Simulation summary

In₄PAs₃ (P4̄3m), uniaxially strained by +0.8% along [111] | DFT (r2SCAN) | lattice constant a: 6.066 Å | density: 5.320 g/cm³ | mean distance to the nearest neighbour: 2.604 Å | shortest distance from P to its first shell of neighbours: 2.582 Å | longest distance from P to its first shell of neighbours: 2.590 Å | mean transverse strain: -0.178 %
MnSrSi₂ (I4/mmm) | MACE-MPA-0 (machine-learned potential) | formation energy: -0.21 eV per atom
LiSbHf₂O₆ (I4̄2m) | MACE-MPA-0 (machine-learned potential) (remark: without LO-TO splitting) | highest zone-center phonon frequency: 802 cm⁻¹
NbHfN₂ (Cm) | PET-MAD-S 1.6 (machine-learned potential) | volume: 11.3 Å³ per atom
Ru (Fm3̄m) | GFN1-xTB (tight binding) | shear modulus (Hill average): 150.7 GPa | Young's modulus (Hill average): 366.2 GPa | elastic constant C11: 346.9 GPa | elastic constant C12: 147.6 GPa | elastic constant C44: 199.0 GPa | Poisson's ratio (Hill average): 0.215 [measured: Ru (P63/mmc): shear modulus = 170 GPa (296 K), Young's modulus = 411.88 GPa; Ru (hcp, P63/mmc): Poisson's ratio = 0.25 (298 K, annealed)]
MnNa₄N₂S (P4/mmm), at 4.5 GPa | SevenNet-l3i5 (machine-learned potential) | volume: 14.4 Å³ per atom
Li4Co3NiO8 (R-3m) | PBE+U | lattice constant a: 5.697 Å | lattice constant c: 14.17 Å
In₂Ni₃ (R3̄m), [112̄0]–[11̄00] shear strain: +1.2% | DFT (PBEsol) | density of states within about 0.2 eV of the Fermi level: 0.513 states/eV per atom
TaYO₄ (P4̄m2) | DFT (LDA) | calculated smallest direct gap: 3.162 eV [measured: TaYO4 (C2/c): band gap = 5.0 eV (transmittance)]
TiHfN₂ (P6̄m2), (112̄0) in-plane biaxial strain of -2% | DFT (PBEsol) | volume: 10.1 Å³ per atom
Al₂GaN₃ (P3m1), P3m1-ordered, unlike-pair fraction 17% | DFT (PBEsol) | calculated band gap: 2.91 eV [measured: Al2GaN3 (alloy, P63mc): band gap = 4.87 eV (film, optical transmittance and reflectance)]
Al₄TeSe₂S (R3m) | DFT (LDA) | volume: 24.8 Å³ per atom
Ni₃Pt₃Ge₂Si (Pm) | PET-OMat-S (machine-learned potential) (remark: without LO-TO splitting) | highest zone-center phonon frequency: 407 cm⁻¹
C11b AlCr₂ (I4/mmm), uniaxially strained by -1% along [110] | DFT (PBE) | lowest optical phonon at the zone centre (negative if imaginary): 212.8 cm⁻¹
GaAg₂Li (Fm3̄m) | DFT (LDA) | density of states within about 0.2 eV of the Fermi level: 0.258 states/eV per atom | mean Fermi velocity: 12.56 10⁵ m/s
Pt₃V (Pm3̄m) | DFT (PBE) | net magnetic moment: 0.31 μB per atom [measured: saturation moment per atom = 0.0253 μB (Cu3Au type, atomically ordered)]